Calculated properties

HSE06+BSE predicts that strontium gallium hydride (SrGaH₅) (space group F-43m, #216) (cell parameters taken from BaGaH₅) has a BSE refractive index at 589 nm of 2.385.
r²SCAN gives Hf4AlC2Se (space group P-6m2) an enthalpy of formation of -1.05 eV per atom.
PET-OMat-S+D3(BJ) (machine-learned potential) gives K2AgSb (space group Cmcm) (-1.5% uniaxial strain along [100]) a strain energy per atom of 0.910 meV atom⁻¹ and a longitudinal stress in uniaxial tension (+) or compression (−) of -0.604 GPa.
SCAN gives BeTe (space group F-43m) (+1% uniaxial strain along [001]) a calculated E_gap of 2.21 eV. Measurements on unstrained BeTe (F-43m) find a band gap of 2.8 eV (indirect).
GGA-PBEsol predicts that zirconium nickel silicide (ZrNi₂Si₂) (space group I4/mmm, #139) has an electronic DOS in a window of about ±0.2 eV centered on the Fermi energy of 0.591 states/eV per atom.
r²SCAN gives scheelite-type yttrium orthovanadate (uniaxial strain ε = +2% along [001]) a total (electronic + ionic) dielectric constant of 15.7. In the lab, unstrained YVO4 (I41/amd) shows a static permittivity of 11.03 (polycrystal, microwave TE01δ resonator).
HSE predicts that VWSe2Te2 (space group P3m1) (on the lattice of TaWSe2Te2) has a net magnetic moment μ of 0.17 μB/atom.
PBE0 gives KSePS (space group Cc) (on the lattice of KSeAsS) a calculated E_gap of 3.10 eV.
SevenNet-l3i5+D3(BJ) (machine-learned potential) gives LaIBr₂ (space group Cmc2₁, #36) an enthalpy of formation of -2.14 eV per atom.
GGA-PBEsol predicts that CaO₂ (calcium peroxide) (space group C2/c, #15) (uniaxial strain ε = +2% along [010]) has a total (electronic + ionic) dielectric constant of 9.8.
GGA-PBEsol predicts that VAlO2 (space group R-3m) has a bulk modulus of 186 GPa.
LDA gives ordered BeTe₀.₂₅S₀.₇₅ (space group Pm, #6) (remark: doubtful: it includes the strain energy of another functional's geometry) a ΔE_mix vs. R-3m BeTe and R-3m BeS of 42.34 meV atom⁻¹.
PET-OMat-S (machine-learned potential) predicts that lithium strontium arsenide (Li₄SrAs₂) (space group R-3m, #166) has an atomic volume of 19.4 Å3/atom.
vdW-DF3-opt2 gives AgGaSTe (space group I2₁2₁2₁, #24) an atomic volume of 25.7 Å3/atom.
HSEsol predicts that intermetallic ZrRhNiCu (space group Pmmm, #47) has an electronic DOS in a window of about ±0.2 eV centered on the Fermi energy of 0.198 states/eV per atom, an avg. Fermi velocity vF of 4.061 10⁵ m/s, a shear modulus (VRH average) of 90.89 GPa, an aggregate Young's modulus Y (VRH) of 236.4 GPa, a Voigt-Reuss-Hill Poisson ratio ν_VRH of 0.301 and a vL (polycrystal) of 5.745 km s⁻¹.
GGA-PBEsol predicts that beta-CuCNS (space group P6₃mc, #186) has a total (electronic + ionic) dielectric constant of 5.7.